{"compound": "CuCoTi2", "space_group": "P4/mmm, tetragonal", "method": "PET-OMat-S (machine-learned potential)", "formation enthalpy [eV atom⁻¹]": -0.22}
{"compound": "ilmenite-type NiMnO3", "system": "-2.4% biaxial strain parallel to (11-20)", "method": "MACE-MPA-0+D3(BJ) (machine-learned potential)", "volume [Å3/atom]": 9.6}
{"compound": "ordered Hf0.5Zr0.5Ta1.5Nb0.5C3", "space_group": "Cm, monoclinic", "method": "DFT-r2SCAN", "mean density of states in a window of roughly ±0.4 eV centred on E_F [states/eV per atom]": 0.287}
{"compound": "orthorhombic PbBaO3", "system": "uniaxial strain ∥ [100]: +1%", "method": "DFT-PBEsol", "volume [Å3/atom]": 15.8, "observed": "unstrained PbBaO3 (Imma): volume = 15.44 Å³/atom (diffraction)"}
{"compound": "WC-type TaC", "method": "BLYP", "remark": "without LO-TO splitting", "highest-frequency Γ mode without LO–TO splitting [1/cm]": 461}
{"compound": "MoTiSe2Te2", "space_group": "P3m1, trigonal", "method": "r²SCAN+D3(BJ)", "formation enthalpy [eV atom⁻¹]": -0.71}
{"compound": "Ti6SeS5", "space_group": "P-6m2, hexagonal", "method": "PET-OMat-S (machine-learned potential)", "lowest zone-centre optic mode frequency (negative when imaginary) [1/cm]": 89.17}
{"compound": "TiPbO4", "space_group": "Cmmm, orthorhombic", "system": "+2.4% biaxial strain parallel to (001)", "method": "DFT-HSE06", "theoretical electronic band gap [eV]": 2.23}